YGa6 (P4/nbm): theory against experiment

Volume
- calculated, PET-OMAD-S (machine-learned potential): 18.46 Å³/atom
- calculated, DFT (r2SCAN): 18.87 Å³/atom
- calculated, DFT (PBEsol): 18.43 Å³/atom
- calculated, DFT (PBE): 19.49 Å³/atom
- calculated, r2SCAN+rVV10: 18.61 Å³/atom
- lab: 19.07 Å³/atom (diffraction)

Lattice constant a
- calculated, DFT (PBEsol): 5.863 Å
- calculated, DFT (r2SCAN): 5.925 Å
- lab: 5.947 Å (diffraction)

Lattice constant c
- calculated, DFT (PBEsol): 7.507 Å
- calculated, DFT (r2SCAN): 7.514 Å
- lab: 7.549 Å (diffraction)